Simulation summary

- MnP2 (Pnnm): DFT (r2SCAN) volume per atom 13.6 A^3/atom
- Cs2FeF7 (I4/mmm): r2SCAN+U volume per atom 18.0 A^3/atom
- Co3F8 (P2): r2SCAN+U volume per atom 12.2 A^3/atom
- Tl2PbCdSe4 (I222): r2SCAN+rVV10 volume per atom 26.3 A^3/atom
- Rb2CoMnO4 (I-4): r2SCAN+U volume per atom 16.0 A^3/atom
- K2NaInAs2 (Ibam): r2SCAN+rVV10 volume per atom 28.7 A^3/atom; vs observed: volume 29.26 Å³/atom (diffraction)
- LiCaC2N (P63mc): r2SCAN+rVV10 volume per atom 12.6 A^3/atom
- PtGeI6 (R-3): rev-vdW-DF2 volume per atom 38.3 A^3/atom